Simulation summary

According to DFT (PBEsol), the Zn-Co-Ga compound ZnCo₂Ga [Fm-3m] has a volume of 11.3 Å³ per atom. According to GFN1-xTB (tight binding), Al₅As₃P₂ [I-4m2] (at 3 gigapascals) has a volume of 20.7 Å³ per atom. According to HSE06 hybrid DFT, BaSrMo2O8 [Pm] has a volume of 16.7 Å³ per atom. According to r²SCAN+SOC, the Nb-Ag-Pd compound Nb₈AgPd₃ [C2/m] has a volume of 17.0 Å³ per atom. In the lab, CdSe (P63mc) shows a volume of 28.05 Å³/atom (diffraction). At the bond-order (force field) level, wurtzite CdSe [P6₃mc] shows a volume of 27.6 Å³ per atom. According to DFT (PBEsol), the Zn-Ti compound ZnTi [P-6m2] has a volume of 15.5 Å³ per atom. At the WC level, the sodium silver telluride NaAgTe [P6₃/mmc] shows a volume of 25.6 Å³ per atom. According to HSE06+D3(BJ), AlGaS₂Te [Cmc2₁] has a volume of 21.7 Å³ per atom. Experimentally, unstrained SrNiF6 (R-3m) has a volume of 12.02 Å³/atom (diffraction). At the r2SCAN meta-GGA level, the strontium nickel fluoride SrNiF₆ [R-3m] (biaxial ε∥ = -3%, (11-20) plane) shows a volume of 11.7 Å³ per atom. According to MACE-MPA-0 (machine-learned potential), K₂MgNa₂P₄Zn₃ [Fmm2] (+3% uniaxial deformation along [100]) has a volume of 22.3 Å³ per atom. According to DFT-LDA, KLi2LaP2 [P-3m1] has a volume of 21.7 Å³ per atom. Measurements on unstrained Cu2MgS4Si (Pmn21) find a volume of 18.83 Å³/atom (293 K, diffraction). At the r2SCAN meta-GGA level, Cu₂MgS₄Si [I-42m] (biaxial ε∥ = +2.25%, (001) plane) shows a volume of 18.9 Å³ per atom. At the PET-OMat-S (machine-learned potential) level, AgBSe2 [C2/m] shows a volume of 21.2 Å³ per atom. At the HSE06 hybrid DFT level, Br₂CoF₂K₂ [C2/m] (biaxial ε∥ = +2%, (001) plane) shows a volume of 23.8 Å³ per atom. At the DFT (PBEsol) level, the indium gallium aluminum nitride InGa₂Al₂N₅ [Cm] shows a volume of 11.7 Å³ per atom. At the LAK level, the strontium iridium germanide SrIr₂Ge₂ [I4/mmm] shows a volume of 19.7 Å³ per atom. According to DFT-LDA, the cadmium tin telluride Cd₃Sn₂Te₅ [C2/m] has a volume of 27.9 Å³ per atom. According to DFT (PBEsol), the aluminum gallium nitride Al₃GaN₄ [Cm] has a volume of 10.7 Å³ per atom. According to DFT (PBEsol), the gold copper indium oxide AuCuIn₂O₄ [P-6m2] (at 4 gigapascals) has a volume of 13.7 Å³ per atom. According to SevenNet-l3i5+D3(BJ) (machine-learned potential), the silver zinc aluminum sulfide AgZn₂AlS₄ [I-42m] has a volume of 20.2 Å³ per atom. According to PET-OMat-S (machine-learned potential), zinc-blende BeSe [F-43m] has a volume of 17.4 Å³ per atom. At the GFN1-xTB (tight binding) level, Al₂As₂Ga₂PSb [Fmm2] shows a volume of 23.4 Å³ per atom. At the BEEF-vdW level, the hafnium zirconium boride HfZrB₄ [Pmma] (superlattice, 2/2 stacking) shows a volume of 10.1 Å³ per atom. According to DFT (PBEsol), Ga5AlN2Sb4 [P3m1] has a volume of 22.6 Å³ per atom. Experiment gives MnPd (P4/mmm) a volume of 14.84 Å³/atom (diffraction). According to DFT (PBEsol), L10 MnPd has a volume of 13.9 Å³ per atom. According to BLYP, the ruthenium copper phosphide RuCuP [F-43m] has a volume of 14.6 Å³ per atom. At the rVV10 level, PtS₄Se₂Ti₂ [C2/m] shows a volume of 20.8 Å³ per atom. At the DFT (PBEsol) level, AsCaMg₂N [P4/mmm] shows a volume of 16.9 Å³ per atom. At the r2SCAN meta-GGA level, the Hf-Mo compound Hf₃Mo [Immm] shows a volume of 20.4 Å³ per atom. According to BEEF-vdW, the titanium tantalum palladium germanide Ti₂TaPd₃Ge₃ [Amm2] has a volume of 16.1 Å³ per atom. According to HSE06 hybrid DFT, the strontium copper zinc nitride Sr₂CuZnN [P4/mmm] has a volume of 22.0 Å³ per atom. According to PET-OMAD-S (machine-learned potential), the Ta-Nb-Ru compound TaNbRu₂ [Imma] has a volume of 15.5 Å³ per atom.